Relaxed structures from a DFT study of Li on Zr's site in Pb2ZrTiO6 (R3m)

They can include metastable forms and reference structures, such as a clean host or a free molecule. Learned potentials proposed many of the starting structures, and made any amorphous part.

A periodic cell (LiO36Pb12Ti6Zr5, charge -3), relaxed in r2SCAN with forces of up to 0.13 eV/Å left:
60
Lattice="5.7339 -6.621 -4.7477 -2.867 8.2762 -4.7477 5.7339 6.621 4.7477" pbc="T T T"
O 4.205 2.431 -7.569
Ti 2.849 1.646 -6.24
O 4.303 0.842 -5.298
O 2.868 3.301 -5.285
O 4.327 5.74 -5.292
O 7.131 5.741 -5.308
O 1.425 5.816 -5.254
O 5.655 -1.71 -5.232
Pb 5.722 3.366 -4.76
Pb 2.904 -1.626 -4.748
Zr 5.754 -0.013 -3.893
Zr 2.823 4.971 -3.892
Zr 8.619 5.052 -3.935
O 7.225 -0.943 -2.864
O 5.742 1.752 -2.867
O 1.32 4.074 -2.852
O 4.395 4.118 -2.874
O 7.122 4.068 -2.902
O 2.92 6.716 -2.872
O 4.221 9.072 -2.88
O 4.191 -0.769 -2.844
O 8.628 6.71 -2.835
O 1.525 9.029 -2.836
O 7.228 9.046 -2.827
Pb -0.02 7.13 -2.61
Pb 6.147 -3.513 -2.548
Pb 8.643 1.832 -2.472
Pb 5.685 6.65 -2.439
Pb 2.903 1.564 -2.24
Ti 2.882 -1.745 -1.505
Ti 8.588 -1.603 -1.485
Ti 5.752 3.317 -1.516
Ti -0.007 3.38 -1.52
Ti 2.859 8.256 -1.49
O 7.191 2.516 -0.575
O 10.01 2.451 -0.595
O 5.73 4.986 -0.596
O 1.439 7.448 -0.553
O 4.342 7.482 -0.577
O 2.845 9.908 -0.563
O 2.803 -0.068 -0.534
O 8.56 -0.007 -0.548
O 1.335 2.474 -0.548
O 4.373 2.505 -0.54
O 7.161 7.43 -0.55
O 4.365 12.359 -0.514
Pb 0.302 0.226 -0.081
Pb 5.582 0.102 -0.003
Pb 2.862 4.696 0.007
Pb 5.705 9.896 -0.035
Li 2.887 1.656 0.919
Zr 8.63 1.656 0.875
Zr 5.727 6.573 0.894
O 8.66 3.437 1.84
O 2.857 3.377 1.904
O 4.202 5.684 1.871
O 7.25 5.756 1.891
O 5.698 8.335 1.865
O 4.302 10.599 1.851
Pb 5.301 3.065 2.165

A periodic cell (LiO36Pb12Ti6Zr5, charge -1), relaxed in r2SCAN with forces of up to 0.19 eV/Å left:
60
Lattice="5.7339 -6.621 -4.7477 -2.867 8.2762 -4.7477 5.7339 6.621 4.7477" pbc="T T T"
O 4.159 2.271 -7.557
Ti 2.916 1.729 -6.245
O 4.378 5.653 -5.402
O 7.08 5.694 -5.352
O 5.725 -1.674 -5.289
O 2.762 3.304 -5.257
O 1.439 5.773 -5.314
O 4.241 0.789 -5.227
Pb 5.81 3.493 -4.996
Pb 0.181 3.269 -4.786
Zr 5.726 0.06 -3.896
Zr 8.648 5.017 -3.936
Zr 2.905 5.062 -3.905
O 7.282 -1.105 -2.931
O 7.134 4.018 -2.913
O 1.398 4.057 -2.865
O 2.691 6.776 -2.861
O 7.194 9.035 -2.877
O 4.332 -0.968 -2.822
O 4.356 4.144 -2.796
O 8.416 6.619 -2.757
O 1.389 9.001 -2.811
O 4.196 9.076 -2.772
O 5.817 1.643 -2.709
O 0.823 10.355 -2.573
Pb 5.582 -3.162 -2.528
Pb 8.524 1.968 -2.53
Pb 5.991 6.697 -2.471
Pb -0.014 6.925 -2.532
Pb 2.799 1.828 -2.304
Ti 2.84 -1.634 -1.503
Ti 8.574 -1.491 -1.477
Ti -0.028 3.361 -1.485
Ti 5.708 3.388 -1.544
Ti 2.968 8.278 -1.507
O 2.953 -0.023 -0.586
O 4.398 2.503 -0.559
O 5.868 5.011 -0.59
O 8.582 0.01 -0.544
O 1.342 2.45 -0.548
O 10.04 2.469 -0.527
O 7.22 2.564 -0.545
O 1.452 7.35 -0.531
O 4.192 7.32 -0.48
O 7.054 7.516 -0.534
O 2.778 9.881 -0.545
O 4.314 12.457 -0.513
Pb 5.344 0.312 -0.242
Pb 2.761 5.162 -0.247
Pb 8.58 5.01 -0.076
Pb 0.111 0.305 -0.026
Li 2.606 1.591 0.714
Zr 8.528 1.683 0.872
Zr 5.723 6.601 0.888
O 4.218 5.437 1.83
O 8.678 3.406 1.889
O 7.287 5.752 1.881
O 5.708 8.325 1.894
O 4.312 10.64 1.895
Pb 5.657 3.376 2.2

A periodic cell (LiO36Pb12Ti6Zr5, charge +1), relaxed in r2SCAN with forces of up to 0.15 eV/Å left:
60
Lattice="5.7339 -6.621 -4.7477 -2.867 8.2762 -4.7477 5.7339 6.621 4.7477" pbc="T T T"
O 3.978 2.586 -7.565
Ti 2.942 1.714 -6.24
O 4.426 5.602 -5.412
O 7.189 5.77 -5.376
O 5.645 -1.638 -5.314
O 4.354 0.914 -5.286
O 1.447 5.9 -5.275
O 2.691 3.329 -5.239
Pb 5.797 3.408 -4.908
Pb 0.173 3.312 -4.824
Zr 5.714 0 -3.876
Zr 8.641 4.986 -3.884
Zr 2.927 5.088 -3.894
O 3.122 -3.184 -2.886
O 7.25 -1.123 -2.915
O 4.087 -0.708 -2.86
O 4.34 4.081 -2.859
O 7.096 4.14 -2.871
O 2.889 6.924 -2.943
O 5.939 1.694 -2.843
O 1.346 4.29 -2.845
O 8.593 6.718 -2.839
O 1.343 9.13 -2.819
O 3.916 9.598 -2.818
O 6.97 8.956 -2.681
Pb 8.423 1.948 -2.561
O 1.044 10.504 -2.627
Pb 5.738 -3.44 -2.547
Pb 0.071 6.545 -2.451
Pb 5.99 6.679 -2.477
Pb 2.847 1.739 -2.338
Ti 2.953 -1.661 -1.544
Ti 8.542 -1.492 -1.459
Ti -0.037 3.285 -1.472
Ti 5.68 3.394 -1.532
Ti 2.892 8.269 -1.442
O 4.304 12.176 -0.674
O 2.608 -0.062 -0.64
O 4.383 2.432 -0.622
O 7.231 2.615 -0.579
O 5.664 4.998 -0.608
O 1.508 7.268 -0.586
O 4.339 7.531 -0.551
O 8.434 -0.01 -0.478
O 10.124 2.401 -0.463
O 1.447 2.641 -0.52
O 7.198 7.285 -0.451
O 2.665 9.816 -0.404
Pb 2.73 4.853 -0.231
Pb 0.225 0.168 -0.051
Pb 5.549 0.363 -0.103
Pb 8.537 5.011 -0.125
Li 2.694 1.542 0.662
Zr 5.647 6.613 0.838
Zr 8.582 1.726 0.884
O 6.989 5.318 1.843
O 4.185 5.361 1.807
O 4.321 10.633 1.927
O 5.848 8.296 1.951
Pb 5.741 3.508 2.387

A periodic cell (LiO36Pb12Ti6Zr5, charge +3), relaxed in r2SCAN with forces of up to 0.28 eV/Å left:
60
Lattice="5.7339 -6.621 -4.7477 -2.867 8.2762 -4.7477 5.7339 6.621 4.7477" pbc="T T T"
O 3.93 2.588 -7.608
Ti 2.885 1.748 -6.256
O 4.613 5.264 -5.484
O 5.538 -1.538 -5.408
O 1.58 5.937 -5.39
O 4.491 1.231 -5.26
O 7.303 5.985 -5.256
O 2.64 3.326 -5.25
Pb 0.093 3.273 -4.813
Pb 5.547 3.248 -4.701
Zr 5.777 -0.091 -3.883
Zr 8.643 5.016 -3.892
Zr 2.817 5.068 -3.928
O 6.995 4.023 -3.106
O 4.056 -0.796 -2.966
O 4.316 3.966 -2.969
O 2.837 6.911 -2.967
O 3.785 9.402 -3.026
O 7.171 -1.264 -2.927
O 5.852 1.686 -2.901
O 1.283 4.314 -2.878
O 8.693 6.645 -2.691
O 6.96 8.88 -2.724
O 1.055 10.971 -2.67
Pb 5.838 -3.453 -2.574
Pb 8.524 1.881 -2.609
Pb 0.004 6.644 -2.474
Pb 5.98 6.649 -2.472
Pb 2.85 1.725 -2.345
Pb 3.295 11.555 -2.31
O 0.82 9.76 -2.083
Ti 2.984 -1.605 -1.516
Ti 8.712 -1.607 -1.455
Ti -0.053 3.309 -1.491
Ti 5.709 3.323 -1.501
Ti 2.967 8.222 -1.465
O 7.237 2.533 -0.68
O 2.724 -0.035 -0.585
O 4.383 2.429 -0.621
O 5.702 4.954 -0.614
O 1.543 7.404 -0.554
O 4.393 7.508 -0.611
O 2.996 9.962 -0.596
O 8.316 -0.118 -0.485
O 1.427 2.723 -0.516
O 4.428 12.318 -0.474
O 10.093 2.402 -0.443
O 7.251 7.27 -0.438
Pb 5.68 0.265 -0.247
Pb 2.83 4.818 -0.177
Pb 0.253 0.097 -0.099
Pb 8.507 5.022 -0.144
Li 2.654 1.561 0.701
Zr 8.618 1.62 0.797
Zr 5.679 6.578 0.891
O 4.089 5.586 1.812
O 8.459 3.291 1.956
O 6.972 5.398 1.958
O 5.816 8.313 1.962
O 4.233 10.539 1.951

A periodic cell (LiO36Pb12Ti6Zr5, charge -2, atomic moments summing to 0.9 μB), relaxed in r2SCAN with forces of up to 0.15 eV/Å left:
60
Lattice="5.7339 -6.621 -4.7477 -2.867 8.2762 -4.7477 5.7339 6.621 4.7477" pbc="T T T"
O 4.206 2.452 -7.566
Pb 3.304 4.751 -7.273
Ti 2.84 1.642 -6.233
O 4.307 0.852 -5.303
O 2.858 3.307 -5.292
O 4.331 5.73 -5.302
O 7.135 5.74 -5.323
O 1.43 5.831 -5.252
O 5.644 -1.709 -5.23
Pb 5.71 3.344 -4.75
Pb 2.905 -1.623 -4.748
Zr 5.757 -0.018 -3.886
Zr 2.822 4.97 -3.892
Zr 8.618 5.053 -3.94
O 7.224 -0.96 -2.867
O 5.751 1.751 -2.864
O 4.387 4.115 -2.868
O 7.118 4.08 -2.901
O 2.923 6.725 -2.877
O 4.213 9.086 -2.88
O 4.184 -0.754 -2.84
O 1.318 4.083 -2.845
O 8.646 6.724 -2.848
O 1.526 9.035 -2.831
O 7.235 9.042 -2.836
Pb -0.026 7.102 -2.592
Pb 8.646 1.839 -2.467
Pb 5.678 6.64 -2.441
Pb 2.912 1.56 -2.241
Ti 2.884 -1.754 -1.509
Ti 8.587 -1.592 -1.486
Ti 5.763 3.321 -1.517
Ti -0.013 3.385 -1.524
Ti 2.865 8.25 -1.486
O 8.552 -0.005 -0.55
O 10.016 2.441 -0.599
O 7.195 2.521 -0.573
O 5.726 4.986 -0.596
O 1.436 7.445 -0.557
O 7.161 7.426 -0.553
O 4.344 7.484 -0.578
O 2.846 9.913 -0.569
O 2.785 -0.062 -0.536
O 1.337 2.472 -0.546
O 4.375 2.497 -0.536
O 4.366 12.353 -0.523
Pb 0.318 0.242 -0.064
Pb 5.573 0.105 0.006
Pb 2.87 4.698 -0.006
Pb 5.702 9.892 -0.033
Li 2.887 1.65 0.91
Zr 8.633 1.66 0.872
Zr 5.726 6.568 0.897
O 8.681 3.443 1.836
O 2.86 3.373 1.894
O 4.192 5.68 1.863
O 7.249 5.749 1.89
O 5.698 8.333 1.868
O 4.299 10.602 1.852
Pb 5.274 3.05 2.184

A periodic cell (LiO36Pb12Ti6Zr5, atomic moments summing to 0.9 μB), relaxed in r2SCAN with forces of up to 0.56 eV/Å left:
60
Lattice="5.7339 -6.621 -4.7477 -2.867 8.2762 -4.7477 5.7339 6.621 4.7477" pbc="T T T"
O 3.999 2.583 -7.567
Ti 2.948 1.715 -6.241
O 4.388 5.579 -5.436
O 7.113 5.758 -5.354
O 5.66 -1.633 -5.333
O 4.341 0.901 -5.275
O 1.452 5.849 -5.319
O 2.695 3.305 -5.225
Pb 0.166 3.338 -4.811
Pb 5.802 3.441 -4.838
Zr 5.725 0.008 -3.891
Zr 8.629 5.013 -3.941
Zr 2.922 5.059 -3.907
O 7.234 -1.184 -2.938
O 4.175 -0.788 -2.85
O 7.098 4.119 -2.869
O 1.31 4.269 -2.875
O 8.575 6.727 -2.858
O 2.772 6.835 -2.932
O 4.005 9.231 -2.882
O 5.921 1.678 -2.814
O 4.337 4.085 -2.818
O 1.324 9.044 -2.808
O 7.02 8.977 -2.733
Pb 8.454 1.964 -2.558
O 0.873 10.327 -2.58
Pb 5.731 -3.38 -2.528
Pb 0.107 6.523 -2.476
Pb 5.989 6.725 -2.465
Pb 2.837 1.73 -2.3
Ti 2.916 -1.631 -1.517
Ti 8.584 -1.496 -1.459
Ti -0.05 3.298 -1.479
Ti 5.687 3.382 -1.496
Ti 2.963 8.269 -1.474
O 2.722 -0.029 -0.586
O 4.402 2.405 -0.585
O 7.222 2.571 -0.579
O 1.53 7.254 -0.566
O 4.352 7.477 -0.57
O 4.318 12.334 -0.581
O 8.435 -0.01 -0.508
O 10.094 2.426 -0.471
O 1.43 2.623 -0.55
O 5.725 4.966 -0.522
O 7.184 7.33 -0.521
O 2.721 9.823 -0.459
Pb 5.547 0.271 -0.177
Pb 2.734 4.984 -0.215
Pb 8.53 5.059 -0.086
Pb 0.222 0.167 -0.014
Li 2.648 1.557 0.647
Zr 8.559 1.693 0.878
Zr 5.689 6.64 0.89
O 4.154 5.558 1.843
O 8.64 3.428 1.874
O 7.147 5.646 1.887
O 5.811 8.381 1.905
O 4.291 10.663 1.916
Pb 5.836 3.52 2.237

A periodic cell (LiO36Pb12Ti6Zr5, charge +2, atomic moments summing to 0.9 μB), relaxed in r2SCAN with forces of up to 0.20 eV/Å left:
60
Lattice="5.7339 -6.621 -4.7477 -2.867 8.2762 -4.7477 5.7339 6.621 4.7477" pbc="T T T"
O 3.938 2.562 -7.633
Ti 2.908 1.727 -6.261
O 5.533 -1.559 -5.394
O 4.563 5.32 -5.376
O 1.577 5.884 -5.407
O 4.504 1.226 -5.251
O 7.264 5.952 -5.275
O 2.654 3.306 -5.245
Pb 2.89 -1.624 -4.842
Pb 0.102 3.296 -4.847
Pb 5.482 3.274 -4.575
Zr 8.645 4.98 -3.978
Zr 5.822 -0.083 -3.895
Zr 2.793 5.067 -3.923
O 6.952 4.08 -3.086
O 2.73 6.884 -2.982
O 3.914 9.236 -2.996
O 7.217 -1.27 -2.937
O 4.175 -0.793 -2.93
O 5.848 1.721 -2.91
O 4.253 3.974 -2.866
O 1.221 4.308 -2.905
O 8.658 6.644 -2.763
O 7.008 8.905 -2.73
Pb 5.817 -3.431 -2.569
Pb 8.619 1.87 -2.57
O 0.54 11.001 -2.628
Pb 0.03 6.62 -2.488
Pb 6.034 6.645 -2.492
Pb 2.877 1.663 -2.31
O 0.564 9.842 -2.002
Ti 2.951 -1.615 -1.516
Ti 8.703 -1.615 -1.462
Ti -0.039 3.298 -1.507
Ti 3.022 8.218 -1.459
Ti 5.733 3.313 -1.448
O 7.26 2.528 -0.665
O 1.44 2.706 -0.557
O 5.737 4.936 -0.551
O 1.564 7.318 -0.584
O 4.407 7.474 -0.592
O 2.841 9.873 -0.588
O 8.377 -0.102 -0.529
O 2.804 -0.047 -0.531
O 4.438 2.389 -0.548
O 10.101 2.374 -0.487
O 7.255 7.303 -0.493
O 4.44 12.316 -0.509
Pb 5.703 0.182 -0.224
Pb 2.874 4.894 -0.182
Pb 0.228 0.061 -0.07
Li 2.622 1.582 0.622
Zr 8.605 1.632 0.849
Zr 5.77 6.601 0.9
O 4.15 5.578 1.809
O 8.576 3.369 1.863
O 5.812 8.364 1.913
O 4.203 10.539 1.934
O 7.188 5.66 1.953
Pb 6.012 3.378 2.215

A periodic cell (LiO36Pb12Ti6Zr5, charge +1), relaxed in r2SCAN with forces of up to 0.16 eV/Å left:
60
Lattice="5.7339 -6.621 -4.7477 -2.867 8.2762 -4.7477 5.7339 6.621 4.7477" pbc="T T T"
O 1.831 3.034 -7.64
O 4.409 2.482 -7.545
O 4.727 3.864 -7.379
Ti 2.891 1.631 -6.136
O 5.858 -1.566 -5.453
O 1.438 5.578 -5.43
O 7.038 5.568 -5.42
O 4.291 5.786 -5.399
O 4.245 0.719 -5.21
O 3.063 3.279 -5.244
Pb 5.717 3.399 -4.866
Zr 5.828 -0.012 -3.905
Zr 2.894 4.943 -3.877
Zr 8.573 5.151 -3.924
O 4.522 -1.369 -2.953
O 7.336 -1.201 -2.954
O 1.694 -0.658 -2.88
O 7.226 4.026 -2.857
O 1.362 4.066 -2.919
O 2.78 6.699 -2.892
O 8.569 6.94 -2.908
O 5.688 1.614 -2.761
O 4.467 4.184 -2.823
O 1.76 9.197 -2.824
O 4.503 8.917 -2.706
Pb 8.648 2.025 -2.603
Pb 0.092 6.606 -2.5
Pb 5.598 6.656 -2.448
Pb 5.719 -3.201 -2.332
Pb 2.92 1.73 -2.286
Ti 2.798 -1.659 -1.581
Ti 0.022 3.378 -1.567
Ti 8.664 -1.487 -1.463
Ti 5.751 3.316 -1.465
Ti 2.866 8.358 -1.547
O 3.166 -0.067 -0.658
O 1.308 2.438 -0.648
O 9.955 2.67 -0.623
O 4.254 7.19 -0.566
O 7.081 7.596 -0.601
O 4.284 12.544 -0.567
O 8.801 -0.025 -0.462
O 7.16 2.405 -0.531
O 4.357 2.595 -0.494
O 5.919 4.946 -0.501
O 1.475 7.458 -0.516
O 3.039 9.899 -0.483
Pb 2.937 5.063 -0.229
Pb 5.525 0.118 -0.101
Pb 0.2 0.385 -0.072
Pb 8.623 4.923 -0.148
Pb 5.656 9.973 -0.135
Li 3.13 1.548 0.727
Zr 8.605 1.714 0.846
Zr 5.744 6.63 0.879
O 8.313 3.442 1.824
O 5.537 8.393 1.824
O 4.361 10.882 1.817
O 4.274 5.494 1.865
Pb 5.682 3.217 2.148

A periodic cell (LiO36Pb12Ti6Zr5, charge +1, atomic moments summing to 1.8 μB), relaxed in r2SCAN with forces of up to 0.39 eV/Å left:
60
Lattice="5.7339 -6.621 -4.7477 -2.867 8.2762 -4.7477 5.7339 6.621 4.7477" pbc="T T T"
O 1.779 2.652 -7.659
O 4.487 2.47 -7.538
O 4.994 3.633 -7.311
Ti 2.764 1.635 -6.17
O 7.074 5.554 -5.451
O 5.777 -1.604 -5.37
O 1.436 5.731 -5.359
O 4.353 5.8 -5.371
O 4.292 0.811 -5.322
O 2.981 3.28 -5.286
Pb 2.921 -1.635 -4.817
Pb 5.74 3.447 -4.721
Zr 2.86 4.959 -3.954
Zr 5.794 0.051 -3.894
Zr 8.604 5.144 -3.931
O 4.341 -0.97 -2.903
O 7.335 -1.028 -2.934
O 7.197 4.048 -2.883
O 1.37 4.074 -2.879
O 4.455 4.203 -2.869
O 2.842 6.714 -2.92
O 8.669 6.872 -2.913
O 1.748 9.201 -2.856
O 5.734 1.751 -2.835
O 4.469 8.955 -2.712
Pb 8.662 2.017 -2.568
Pb 5.608 -3.119 -2.506
Pb 5.546 6.658 -2.469
Pb 0.054 6.596 -2.448
Pb 2.915 1.731 -2.297
Ti 2.847 8.365 -1.554
Ti 2.831 -1.61 -1.536
Ti 8.61 -1.498 -1.467
Ti 5.778 3.326 -1.451
Ti 0.047 3.355 -1.529
O 3.054 -0.024 -0.595
O 1.334 2.417 -0.592
O 10.01 2.573 -0.593
O 4.226 7.213 -0.557
O 1.46 7.444 -0.581
O 4.303 12.453 -0.594
O 8.812 -0.018 -0.496
O 7.185 2.435 -0.517
O 4.35 2.602 -0.544
O 5.886 4.966 -0.543
O 7.081 7.524 -0.549
O 3.032 9.883 -0.478
Pb 0.099 0.316 -0.182
Pb 2.921 5.105 -0.23
Pb 5.531 0.079 -0.078
Pb 5.639 9.982 -0.091
Li 3.198 1.553 0.588
Zr 8.64 1.68 0.873
Zr 5.708 6.591 0.884
O 8.59 3.437 1.846
O 4.259 5.408 1.818
O 4.359 10.792 1.837
O 7.317 5.844 1.893
O 5.569 8.35 1.873
Pb 5.699 3.25 2.187

A periodic cell (LiO36Pb12Ti6Zr5, atomic moments summing to 0.9 μB), relaxed in r2SCAN with forces of up to 0.42 eV/Å left:
60
Lattice="5.7339 -6.621 -4.7477 -2.867 8.2762 -4.7477 5.7339 6.621 4.7477" pbc="T T T"
O 4.077 2.476 -7.483
Pb 3.13 4.789 -7.242
Ti 2.93 1.643 -6.215
O 5.797 -1.64 -5.29
O 4.195 5.853 -5.254
O 4.198 0.777 -5.203
O 2.776 3.292 -5.185
O 1.327 5.738 -5.178
O 7.055 5.774 -5.157
Pb 5.93 3.195 -4.939
Pb 0.269 3.296 -4.831
Zr 5.688 -0.006 -3.888
Zr 8.693 4.932 -3.927
Zr 2.967 4.931 -3.805
O 7.268 -0.755 -2.873
O 5.808 1.769 -2.892
O 7.099 4.118 -2.869
O 2.68 6.825 -2.872
O 4.053 9.114 -2.852
O 4.248 -0.906 -2.775
O 1.333 4.195 -2.818
O 8.51 6.669 -2.826
O 4.334 4.087 -2.652
O 7.074 8.997 -2.734
Pb 6.081 6.716 -2.586
Pb 8.493 1.441 -2.46
Pb 0.171 6.433 -2.541
Pb 2.676 1.517 -2.317
Ti 5.894 3.411 -1.622
Ti 8.692 -1.753 -1.525
Ti 2.953 -1.664 -1.457
Ti -0.074 3.261 -1.495
Ti 2.999 8.182 -1.459
O 1.308 7.616 -0.678
O 2.67 9.94 -0.653
O 7.132 2.437 -0.571
O 4.231 12.42 -0.564
O 2.716 -0.067 -0.517
O 8.435 -0.01 -0.507
O 1.382 2.537 -0.52
O 4.271 2.541 -0.519
O 10.029 2.476 -0.48
O 5.853 4.896 -0.453
O 7.104 7.422 -0.542
O 4.234 7.449 -0.429
Pb 5.982 -0.172 -0.234
Pb 0.307 0.037 -0.025
Pb 2.666 4.639 -0.026
Pb 8.554 5.011 -0.028
O 4.518 1.798 0.607
Zr 8.611 1.645 0.86
Li 2.572 1.678 0.94
Zr 5.707 6.573 0.879
O 8.431 3.395 1.901
O 7.282 5.81 1.882
O 5.846 8.365 1.927
O 4.382 10.707 1.919
O 2.669 3.428 1.991
O 4.252 5.743 2.035
Pb 5.971 3.305 2.218

A periodic cell (LiO36Pb12Ti6Zr5, charge -1), relaxed in r2SCAN with forces of up to 0.28 eV/Å left:
60
Lattice="5.7339 -6.621 -4.7477 -2.867 8.2762 -4.7477 5.7339 6.621 4.7477" pbc="T T T"
O 4.084 2.362 -7.593
Ti 2.861 1.721 -6.236
O 7.336 5.741 -5.571
O 4.338 0.868 -5.306
O 1.597 5.901 -5.34
O 5.594 -1.734 -5.201
O 2.785 3.309 -5.233
O 4.474 5.607 -5.224
Pb 2.925 -1.555 -4.829
Pb 5.631 3.358 -4.765
Zr 8.643 4.976 -4.009
Zr 5.778 0.002 -3.87
Zr 2.869 5.003 -3.819
O 6.974 4.244 -2.991
O 3.101 -3.152 -2.919
O 4.215 -0.743 -2.862
O 1.262 4.214 -2.859
O 8.522 6.656 -2.893
O 3.041 6.803 -2.88
O 3.907 9.611 -2.93
O 7.151 -1.088 -2.774
O 5.833 1.741 -2.775
O 1.357 8.891 -2.804
O 7.096 9.021 -2.8
O 4.276 3.981 -2.743
Pb -0.167 7.061 -2.643
Pb 2.119 10.926 -2.58
Pb 8.729 1.762 -2.509
Pb 5.952 6.585 -2.493
Pb 5.814 -3.273 -2.444
Pb 2.663 1.479 -2.405
Ti 2.858 -1.715 -1.523
Ti 8.577 -1.595 -1.516
Ti 5.839 3.33 -1.527
Ti 0.02 3.385 -1.51
Ti 2.848 8.105 -1.464
O 7.403 2.684 -0.692
O 2.896 -0.054 -0.557
O 10.134 2.295 -0.577
O 1.455 2.561 -0.605
O 5.771 5.035 -0.624
O 4.403 7.628 -0.567
O 2.663 9.886 -0.604
O 8.574 -0.072 -0.462
O 1.544 7.286 -0.492
O 7.226 7.393 -0.529
O 4.518 12.297 -0.437
O 4.678 2.602 -0.164
Pb 5.349 0.067 -0.149
Pb 2.891 4.559 -0.094
Pb 5.79 9.874 -0.068
Pb 0.012 0.195 -0.048
Li 2.579 1.575 0.84
Zr 8.559 1.736 0.844
Zr 5.701 6.528 0.855
O 5.87 8.33 1.844
O 2.964 3.322 1.878
O 7.253 5.743 1.926
O 4.124 5.814 1.851
O 4.229 10.503 1.873

A periodic cell (LiO36Pb12Ti6Zr5, charge -3), relaxed in r2SCAN with forces of up to 0.17 eV/Å left:
60
Lattice="5.7339 -6.621 -4.7477 -2.867 8.2762 -4.7477 5.7339 6.621 4.7477" pbc="T T T"
O 4.236 2.434 -7.561
Ti 2.81 1.62 -6.212
O 4.309 0.847 -5.283
O 2.926 3.303 -5.277
O 7.139 5.746 -5.282
O 5.646 -1.697 -5.225
O 1.363 5.793 -5.212
O 4.314 5.77 -5.236
Pb 5.654 3.312 -4.761
Pb 2.873 -1.664 -4.742
Zr 5.731 -0.037 -3.866
Zr 2.77 4.938 -3.894
Zr 8.559 5.027 -3.856
O 7.096 4.04 -2.858
O 4.377 4.127 -2.864
O 4.219 9.046 -2.869
O 7.214 -0.879 -2.816
O 4.139 -0.835 -2.843
O 5.669 1.739 -2.843
O 1.323 4.019 -2.826
O 2.969 6.663 -2.825
O 8.67 6.713 -2.801
O 1.522 8.94 -2.803
O 7.254 9.063 -2.789
Pb 6.155 -3.574 -2.573
Pb -0.073 7.093 -2.566
Pb 5.45 6.562 -2.479
Pb 8.623 1.681 -2.415
Pb 2.87 1.616 -2.204
Ti 2.889 -1.739 -1.503
Ti 8.571 -1.668 -1.473
Ti 5.73 3.286 -1.493
Ti -0.044 3.384 -1.505
Ti 2.788 8.289 -1.479
O 8.578 0.005 -0.558
O 9.949 2.503 -0.574
O 5.679 4.96 -0.579
O 4.325 7.476 -0.565
O 4.266 12.347 -0.571
O 2.755 -0.097 -0.549
O 1.288 2.459 -0.537
O 4.306 2.498 -0.537
O 7.121 2.457 -0.533
O 7.188 7.438 -0.472
O 1.418 7.466 -0.495
O 2.896 9.916 -0.537
Pb 0.332 0.201 -0.058
Pb 5.589 0.151 0.032
Pb 2.887 4.662 0.048
Pb 5.599 9.868 -0.034
Zr 8.648 1.611 0.89
Zr 5.7 6.59 0.871
Li 2.978 1.688 1.065
O 8.55 3.393 1.863
O 4.208 5.654 1.881
O 7.165 5.67 1.89
O 5.615 8.322 1.896
O 4.325 10.646 1.854
O 2.77 3.406 1.956
Pb 5.667 3.329 2.336

A periodic cell (LiO36Pb12Ti6Zr5, atomic moments summing to 0.9 μB), relaxed in r2SCAN with forces of up to 0.52 eV/Å left:
60
Lattice="5.7339 -6.621 -4.7477 -2.867 8.2762 -4.7477 5.7339 6.621 4.7477" pbc="T T T"
O 2.97 0.233 -7.656
O 1.757 2.637 -7.672
O 4.429 2.43 -7.564
O 4.893 3.709 -7.342
Ti 2.813 1.65 -6.187
O 5.772 -1.609 -5.362
O 7.099 5.576 -5.448
O 1.445 5.732 -5.359
O 4.372 5.77 -5.37
O 4.298 0.797 -5.3
O 2.98 3.289 -5.285
Pb 2.911 -1.632 -4.82
Pb 5.716 3.441 -4.803
Zr 5.785 0.052 -3.878
Zr 2.877 4.967 -3.937
Zr 8.593 5.122 -3.937
O 4.328 -0.961 -2.897
O 7.339 -1.021 -2.921
O 1.381 4.081 -2.877
O 7.222 4.055 -2.851
O 2.868 6.718 -2.92
O 5.743 1.726 -2.802
O 4.453 4.196 -2.844
O 1.737 9.185 -2.84
O 4.465 8.958 -2.713
Pb 8.643 2.019 -2.57
Pb 5.652 -3.164 -2.5
Pb 0.013 6.62 -2.45
Pb 5.561 6.643 -2.472
Pb 2.923 1.732 -2.288
Ti 2.846 8.362 -1.57
Ti 2.858 -1.627 -1.535
Ti 8.616 -1.493 -1.464
Ti 5.772 3.322 -1.462
Ti 0.038 3.363 -1.538
O 3.042 -0.03 -0.596
O 1.326 2.411 -0.62
O 10.001 2.583 -0.605
O 4.247 7.202 -0.572
O 1.473 7.42 -0.572
O 7.102 7.525 -0.574
O 4.307 12.447 -0.602
O 8.777 -0.016 -0.501
O 7.173 2.435 -0.504
O 4.356 2.569 -0.542
O 5.877 4.962 -0.531
O 3.028 9.867 -0.468
Pb 2.908 5.138 -0.23
Pb 5.51 0.117 -0.074
Pb 0.178 0.3 -0.149
Pb 5.648 9.977 -0.086
Li 3.135 1.572 0.648
Zr 8.643 1.673 0.867
Zr 5.728 6.606 0.878
O 8.571 3.434 1.84
O 4.261 5.441 1.83
O 5.576 8.368 1.836
O 4.373 10.802 1.829
O 7.311 5.842 1.891
Pb 5.725 3.282 2.188
